* Ag7Cu (R-3m), -3% biaxial strain in the (0001) plane, other dimensions held: DFT-PBEsol calculated energy band gap 0.00 eV
* Nb$_{2}$CoCu (I4/mmm, #139), +1.5% uniaxial strain along [110]: DFT (r2SCAN) calculated energy band gap 0.00 eV
* orthorhombic ZnSiN$_{2}$: TM calculated energy band gap 3.30 eV
* WSSe (R3m): GAM calculated energy band gap 1.09 eV; vs experiment: WSSe (R3m): optical gap 1.77 eV (film, 1 layer, 295 K, micro-photoluminescence peak)
* SnIn2GeP4 (Fmm2): hybrid DFT (HSE06) calculated energy band gap 0.00 eV
* Pd$_{2}$Pb (P6$_{3}$/mmc, #194): DFT-PBEsol calculated energy band gap 0.00 eV
* ordered Zr$_{0.75}$Ti$_{0.25}$O$_{2}$ (P-43m, #215), at 2.5 GPa: TM calculated energy band gap 3.52 eV
* CuAgIrBr$_{6}$ (R3, #146), -2.4% biaxial strain in the (0001) plane: rVV10 calculated energy band gap 0.00 eV
* SrMg$_{5}$P$_{4}$ (P-3m1, #164), +1.5% shear strain between [11-20] and [0001]: hybrid DFT (HSE06) calculated energy band gap 1.88 eV
* CO$_{2}$ (Pbcn, #60): DFT (LDA) calculated energy band gap 6.37 eV
* LaAsSb (P4/nmm, #129): HSE12s+SOC calculated energy band gap 0.00 eV
* YAu$_{2}$Al (Fm-3m, #225): DFT (r2SCAN) calculated energy band gap 0.00 eV
* LaZnGa (P63mc): hybrid DFT (HSE06) calculated energy band gap 0.00 eV
* TeSe$_{3}$O (P1, #1): DD-r²SCANH calculated energy band gap 1.63 eV
* HfVSi$_{4}$C$_{6}$ (Cm, #8): DFT-PBEsol calculated energy band gap 0.00 eV
* ordered ZnS$_{0.25}$Te$_{0.75}$ (P-43m, #215): PBE0 (remark: doubtful: the k-points may have missed a band edge, or a crossing of bands) calculated energy band gap 2.62 eV
* TaNb$_{3}$As$_{4}$Se$_{4}$ (C2, #5): HSEsol calculated energy band gap 0.00 eV
* GdTe2 (P4/nmm), +2% uniaxial strain along [001]: hybrid DFT (HSE06) calculated energy band gap 0.00 eV
* Pt$_{5}$Ga$_{3}$ (Pbam, #55), -1% uniaxial strain along [001]: hybrid DFT (HSE06) calculated energy band gap 0.00 eV
* Ca2HFBr2 (P-4m2): hybrid DFT (HSE06) calculated energy band gap 5.60 eV
* YTaBi$_{2}$O$_{8}$ (Cmmm, #65): DFT (LDA) calculated energy band gap 0.00 eV
* TiF$_{3}$Cl (Pm-3m, #221): DFT (LDA) calculated energy band gap 0.00 eV
* La3CuTiSe7 (P63): hybrid DFT (HSE06) calculated energy band gap 2.31 eV
* BaGa2B2O7 (R32): DD-RSH-CAM calculated energy band gap 8.27 eV
* MgZnS2 (P-4m2), -0.75% biaxial strain in the (001) plane: DD-r²SCANH calculated energy band gap 4.59 eV
* ZrAgSi (I4/mmm, #139): OFR2 calculated energy band gap 0.00 eV
* Pt$_{2}$In (P6$_{3}$/mmc, #194), on the lattice of Ni2In: DFT-PBEsol calculated energy band gap 0.00 eV
* PbBrCl (Cmmm, #65), on the lattice of CaBrCl: GLLB-SC calculated energy band gap 3.68 eV
* Cu4LiAl (C2/m), +1% uniaxial strain along [001]: hybrid DFT (HSE06) calculated energy band gap 0.00 eV
* FePt$_{3}$Ni$_{8}$ (P2/m, #10): DFT (r2SCAN) calculated energy band gap 0.00 eV
* Ga2SeTe2 (Imm2), +2.25% uniaxial strain along [100]: TASK calculated energy band gap 2.07 eV; vs experiment: unstrained Ga2SeTe2 (defect zincblende with ordered vacancy planes, F-43m): band gap 1.22 eV (optical transmission and reflectance)
* C$_{14}$H$_{12}$N$_{2}$S$_{4}$ (P-1, #2): DFT (LDA) calculated energy band gap 0.58 eV